We ran DFT (PBEsol) on TiNb2N3 (P-3m1, #164) (remark: doubtful: it includes the strain energy of another functional's geometry) and found that its energy of formation is -1.45 eV/atom.
When MgBi (P-6m2, #187) (+2% (0001) biaxial strain) is calculated with DFT (r2SCAN) (remark: doubtful: it relaxed to a cell whose proportions differ from the given one's by over 8%), the volume is 27.8 Å³/atom.
When Al3P2As (C222, #21) (+2.4% (001) biaxial strain) is calculated with PET-OMat-S (machine-learned potential), the energy relative to the unstrained cell is 8.954 meV/atom and the mean in-plane stress, positive in tension is 2.700 GPa.
When VPtSi (F-43m, #216) (constrained to the VCoSi lattice) is calculated with DFT (PBEsol), the bulk modulus is 424 GPa.
When Mo3Ir (Pm-3n, #223) (-0.75% (110) biaxial strain) is calculated with DFT (r2SCAN), the density is 13.05 g/cm³, the mean distance to the nearest neighbour is 2.550 Å, the shortest distance from Ir to its first shell of neighbours is 2.765 Å, the longest distance from Ir to its first shell of neighbours is 2.792 Å and the strain normal to the (110) plane is 0.769 %.
We ran DFT-LDA on WC-type NbN (P-6m2) (remark: doubtful: it includes the strain energy of another functional's geometry) and found that its energy relative to the P63/mmc structure is -26.67 meV/atom.
When ordered CdS0.2Se0.8 (Immm, #71) is calculated with PET-MAD-S 1.6 (machine-learned potential), the shear modulus (Hill average) is 31.56 GPa, the Young's modulus (Hill average) is 81.88 GPa, the Poisson's ratio (Hill average) is 0.297, the longitudinal speed of sound in a polycrystal is 4.025 km/s, the transverse speed of sound in a polycrystal is 2.161 km/s and the elastic Debye temperature is 255.0 K.
We ran PW91 on Li2TiWO6 (R3, #146) and found that its volume is 10.9 Å³/atom.
When In2GaP3 (I-4m2, #119) (-3% (001) biaxial strain) is calculated with DFT (r2SCAN), the calculated smallest direct gap is 1.314 eV.
We ran DFT (PBE) on CoRhNiAl3 (P3m1, #156) and found that its density of states within about 0.2 eV of the Fermi level is 0.636 states/eV per atom, its spin polarisation near the Fermi level is -2.70 % and its largest spin moment on one atom is 0.341 μB.
We ran DFT (PBEsol) on CuCd2ZnO4 (P3m1, #156) and found that its volume is 13.6 Å³/atom.
When Ru2Co2NiSi10 (R3m, #160) (under uniaxial strain of +1.5% in the [0001] direction) is calculated with DFT (PBE), the volume is 13.9 Å³/atom.
When LaNiGa (P21/c, #14) is calculated with DFT (PBE), the net moment is 0.00 μB/atom.
We ran DFT (PBEsol) on cubic perovskite BaTiO3 (at 4 GPa, starting from the Pm-3m structure) and found that its volume is 12.3 Å³/atom. As measured, BaTiO3 (Pm-3m) at ambient pressure has a volume of 12.86 Å³/atom (diffraction).
When Fe6GaBi (P-6m2, #187) (spin-unpolarized) is calculated with DFT (PBE) (remark: doubtful: it includes the strain energy of another functional's geometry), the energy relative to the ferromagnetic start is 411.4 meV per Fe atom.
We ran MACE-MPA-0 (machine-learned potential) on MgAl2SnO6 (R32, #155) and found that its energy of formation is -2.52 eV/atom.
We ran DFT (PBE) on Ta2TiCo9 (P-3m1, #164) ([0001] axis strained by +2.4%, remaining dimensions unchanged) and found that its mean distance to the nearest neighbour is 2.549 Å, its shortest distance from Ti to its first shell of neighbours is 2.556 Å and its longest distance from Ti to its first shell of neighbours is 2.577 Å.
We ran revPBE on MgHg5S3Se3 (P3m1, #156) (remark: doubtful: it includes the strain energy of another functional's geometry) and found that its energy of formation is -0.50 eV/atom.
We ran PET-OMAD-S (machine-learned potential) on ordered HgS0.5Se0.5 (R3m, #160) (constrained to the Cd2SSe lattice) and found that its shear modulus (Hill average) is 12.41 GPa, its Young's modulus (Hill average) is 34.83 GPa, its elastic constant C11 is 82.31 GPa, its elastic constant C12 is 50.40 GPa, its elastic constant C13 is 46.07 GPa and its elastic constant C33 is 89.98 GPa.
When TaSnS4 (P2/m, #10) is calculated with PBE+D3(BJ), the density of states within about 0.2 eV of the Fermi level is 0.410 states/eV per atom.
We ran PET-OMat-S (machine-learned potential) on MnFe2CoNi8 (P4mm) (remark: without LO-TO splitting) and found that its top optical phonon is 284 cm-1.
When SnGeSi2O8 (Pm, #6) (+0.75% (001) biaxial strain) is calculated with DFT (PBEsol), the hole mass (harmonic mean over directions) is 1.328 m_e, the energy relative to the unstrained cell is 1.227 meV/atom and the mean in-plane stress, positive in tension is 2.841 GPa.
We ran DFT-LDA on YPb3 (Pm-3m, #221) and found that its mean Fermi velocity is 6.519 10⁵ m/s, its shear modulus (Hill average) is 14.28 GPa, its Young's modulus (Hill average) is 39.80 GPa, its elastic constant C11 is 70.01 GPa, its elastic constant C12 is 58.16 GPa and its elastic constant C44 is 25.37 GPa.
When MgCd2ZnO4 (P3m1) is calculated with DFT (PBE), the volume is 14.6 Å³/atom.